Compound	Space group	System	Theory	Remark	Result	lab value
C₃H₅N₉	P-1	-1% biaxial strain parallel to (001)	HSE06+D3	-	calculated E_gap 4.65 eV	-
AgCd₂InSe₄	I-42m	-	AM05	-	E_f -0.44 eV/atom	-
B3 BeS	-	under biaxial strain of +1.5% in the (111) plane, other dimensions fixed	HSE06	-	calculated E_gap 4.07 eV	unstrained BeS (F-43m): band gap = 5.5 eV
MnWSe₄	P2/c	-	r²SCAN	-	magnetization M 0.46 μ_B/atom	-
CdIn₄P₄Se	R3m	-	PET-MAD-S 1.6 (machine-learned potential)	-	E_f -0.44 eV/atom	-
CuTi₄Al₅	P4/mmm	applied [001]–[110] shear of +0.75%	r²SCAN	-	density of electronic states g(E) within roughly 0.2 eV on either side of the Fermi level 0.653 states/eV per atom; E_strained − E_unstrained 0.336 meV/atom; σ_shear 0.928 GPa	-
In₂O	Fd-3m	-	DD-r²SCANH	-	calculated direct gap Eg,dir 2.153 eV	-
Mn3PtPdNi7	Pmmm	-	PET-OMat-S (machine-learned potential)	-	volume per atom 12.2 Å3/atom	-
PNbO₄	C2/c	-	PBEsol	-	volume per atom 13.3 Å3/atom	-
Rh₅Ni₃	Cmmm	-	MACE-MPA-0 (machine-learned potential)	-	volume per atom 13.2 Å3/atom	-
ZnMn2CrO6	R3	+1.5% biaxial strain in the (0001) plane	vdW-DF-cx	doubtful: the average over energy may be far from the value at the Fermi level itself, and can even change the other way	density of electronic states g(E) within roughly 0.2 eV on either side of the Fermi level 0.253 states/eV per atom; spin polarization near the Fermi level 97.71 %	-
BaSrCl4	P4/mmm	-	r²SCAN	-	volume per atom 30.7 Å3/atom	-
Cu₂SnTe₃	Imm2	-	r²SCAN	-	volume per atom 28.7 Å3/atom	-
Zn4SSe2Te	Pmm2	at 1 GPa	PET-MAD-S 1.6 (machine-learned potential)	-	volume per atom 22.9 Å3/atom	-
AlSc₇N₈	R-3m	-	SevenNet-0 (machine-learned potential)	-	B0 193 GPa	-
Co2Si-type Sr₂Ge	-	-	MS2	-	electron effective mass 0.24 m₀	-
orthorhombic tridymite (SiO₂)	C222₁	applied [001]–[100] shear of +3.6%	PBEsol	doubtful	hole effective mass (harmonic mean over directions) 2.378 m₀	-
tetragonal MoGe₂	-	+0.8% uniaxial strain parallel to [110]	r²SCAN	-	density of electronic states g(E) within roughly 0.2 eV on either side of the Fermi level 0.151 states/eV per atom; ⟨vF⟩ 4.182 10⁵ m/s; E_strained − E_unstrained 0.984 meV/atom; uniaxial stress σ (positive in tension) 2.878 GPa	-
Sc₂Te₃	Fddd	-	HSE06	-	largest Te–ligand distance in the first coordination shell 2.954 Å	-
YIrIn	C2/m	-	r²SCAN	-	B0 86 GPa	-
CaC₂	I4/mmm	+1.5% biaxial strain parallel to (001)	optB88-vdW	-	volume per atom 16.3 Å3/atom	unstrained CaC2 (P-1): volume = 16.32 Å³/atom (diffraction)
Pt₂CoAl₃	P4/mmm	-	PBEsol+DMFT	-	long-time d-shell moment in the paramagnet (maximum over sites) 0.235 μ_B; maximum equal-time d-shell moment 1.320 μ_B; quasiparticle mass enhancement 1.233	-
Sb4S3Se3	-	sheet, +2% biaxial strain in its plane	SCAN	doubtful	electron affinity χ 4.68 eV	-
LiTlTiF₆	P312	-1.5% biaxial strain parallel to (0001)	HSE06+BSE	-	EB of the lowest-lying direct exciton 2.188 eV; optical gap (lowest bright exciton) 3.688 eV; refractive index n at 589 nm with electron-hole interaction 1.784	-